SnTe2 (Fd-3m), +3% biaxial strain in the (001) plane by PBE+D3(BJ) (remark: doubtful) -> energy relative to the unstrained structure 4.823 meV per atom
GaAlO3 (R32) by GW (G0W0 from PBE) -> calculated lowest direct bandgap 6.027 eV; vs observed: GaAlO3 (alloy, R-3c): band gap = 6.45 eV (film, XPS energy-loss onset)
CdI2-type hafnium disulfide, -2% [1-100] uniaxial strain by PBE+D3(BJ) -> minimum optical phonon frequency ω_min at the Γ point (imaginary modes negative) 149.3 1/cm, one-third of the trace of the high-frequency dielectric tensor 9.348, long-wavelength refractive index n∞ averaged over polarisation directions 3.058; vs observed: unstrained HfS2 (P-3m1): electronic permittivity = 6.2 (in the basal plane), refractive index = 2.49
ordered Cd0.5Zn0.5BrI (Pmm2) by PBE+D3(BJ)+SOC (remark: doubtful) -> directional harmonic mean hole mass ⟨1/mh*⟩⁻¹ 0.604 m_e
Si2CGe (Pmn21), +1.5% biaxial strain in the (001) plane, other dimensions held by revPBE+D3(BJ)+SOC -> calculated band gap 0.00 eV
ordered Al0.25In0.75N (Cm), -1.5% (010) biaxial strain by LDA -> energy relative to the unstrained structure 5.475 meV per atom, ⟨σ∥⟩ (tension positive) -4.066 GPa
SnHfO4 (P2_12_12) by MACE-MPA-0 (machine-learned potential) -> formation enthalpy -2.73 eV atom⁻¹
ordered Zr0.25Ti0.75O2 (C222), +3% (010) biaxial strain, out-of-plane dimension fixed by rigid-ion Morse (force field) -> energy relative to the unstrained structure 31.21 meV per atom, ⟨σ∥⟩ (tension positive) 12.54 GPa